Computed values

Calculations on BGa3N4 (Cm) with hybrid DFT (HSE06) yield a HSE06 Fermi surface complexity factor for electrons of 1, a HSE06 electron effective mass along the lightest direction of 0.29 mₑ, a largest principal electron effective mass (HSE06) of 0.34 mₑ, a minimum vertical separation between the two lowest conduction bands near the CBM (HSE06) of 1.38 eV, an assured electron Fermi-surface complexity factor Nv*K* at the HSE06 level of 1 and an assured electron density-of-states effective mass (HSE06) of 0.30 mₑ.
Calculations on alpha-dizirconium oxide phosphate (C2/m) with hybrid DFT (HSE06) yield a computed minimum direct band gap of 6.23 eV and a computed fundamental gap including spin–orbit effects of 6.05 eV.
With DFT (r2SCAN), we obtain for Hf3ZrO8 (P-1) (remark: without LO-TO splitting) a top zone-centre optical mode of 766 1/cm.
With r²SCAN+U, we obtain for Mg3NiO4 (I4/mmm) a formation energy per atom of -2.61 eV/atom.
With DFT (r2SCAN), we obtain for In2O6W (P212121) a depth of the in-gap state of the self-trapped hole of 2.21 eV and a hole self-trapping energy of 0.91 eV.
With the study of doping limits (r²SCAN+rVV10, against HSE06's band edges), we obtain for Bi2PbSe4 (R-3m) an n-type dopability limit below the conduction-band minimum (CBM) of 0.02 eV and a p-type dopability limit above the valence band edge of 0.24 eV.
With DFT (r2SCAN), we obtain for the (31-1) surface plane of Al7La2 (C2/m) a surface energy σ of 1.00 J/m^2.
Calculations on C4DyNd (C2/m) with DFT (r2SCAN) yield a B0 of 116 GPa.
With r²SCAN+U, we obtain for the (11-20) surface plane of 12R-F6FeLiRb2 a surface energy σ of 0.37 J/m^2.
With DFT (r2SCAN), we obtain for the neutral point defect V(O) in strontium orthoplumbate (Pbam) a change in total cell magnetization due to one vacancy of 0.00 μ_B.
With DFT (r2SCAN), we obtain for chromium monosilicide (P213) (no spin) a volume per atom of 11.8 Å^3/atom. In the lab, CrSi (P213) shows a volume of 12.33 Å³/atom (diffraction).
With DFT (r2SCAN), we obtain for PdSSn (P213) a mass per unit volume of 7.26 g/cm^3, an energy above the convex hull of competing phases of -28 meV atom⁻¹ and a cohesive energy of 3.98 eV/atom.